Calculated properties

Formula	Symmetry	experimental value	Theory	Remark	Result
Be2 Br6 Zn1	Pmm2	-	r²SCAN+rVV10	without LO-TO splitting	highest phonon wavenumber at q = 0 (without LO–TO splitting) 559 cm-1
O6 Se2 Zr1	P-3	-	r2SCAN meta-GGA	-	frequency of the highest optical mode at q = 0 neglecting LO–TO splitting 943 cm-1; phonon frequency ω of the strongest Raman-active mode with 700 < ω < 1400 cm⁻¹ 714 cm-1; differential Raman cross-section per unit volume of the most intense peak between 700 and 1400 cm⁻¹ 623.3 10⁻⁹ per cm and steradian; total Raman scattering efficiency in the 700–1400 cm⁻¹ range (excluding LO modes) 736.4 10⁻⁹ per cm and steradian; fraction of the full spectrum's integrated Raman intensity due to the strongest line from 700 to 1400 cm⁻¹ 41 %
Bi1 Br6 Cs3	P2₁/c	-	r²SCAN+rVV10	-	formation energy -1.6 eV per atom
AlPBr4Cl4	P-43m	-	r²SCAN+D4	-	formation energy -1.0 eV per atom
H3 Li3 Pd1	P4/mmm	-	phonons alone in r²SCAN, at 300 K	-	electron λ_mfp (300 K, r2SCAN) 17.3 nm
Se2 Th1	Pnma	volume = 25.41 Å³/atom (diffraction)	r²SCAN+rVV10	-	atomic volume 25 Å3/atom
Ac1 Al1 S3	P6₃/mmc	-	r2SCAN meta-GGA	-	formation energy -1.8 eV per atom
Bi4 Hg3 Li2 Pb1	P4/mmm	-	DFT (PBEsol)	-	ρ_calc 10.58 g/cm3; density of states at the Fermi level 0.35 per eV per atom
In2 Li2 Zn1	R-3m	-	r²SCAN, from the optical spectrum	-	Drude plasma frequency 6.25 eV
Pt1 S2	P-3m1	density = 7.66 g/cm³ (298 K)	HSE06+D3	-	calculated minimum vertical gap between the valence and conduction bands 1.43 eV; ρ_calc 8.41 g/cm3; formation energy ΔE_cp relative to the most competing phases -47 meV atom⁻¹
I1 K1 O3	Cm	I1 K1 O3 (P1): density = 3.97 g/cm³ (291 K)	r²SCAN+rVV10	-	ρ_calc 4.15 g/cm3; formation energy ΔE_cp relative to the most competing phases -99 meV atom⁻¹; E_coh per atom 3.23 eV per atom
Mg2 O10 Rb1 Ta3	P4/mmm	-	a calculation of effective masses (r²SCAN on HSE06's structure, without spin-orbit coupling)	or more	heaviest principal electron mass 50 m0; m_h* along the heaviest direction 50 m0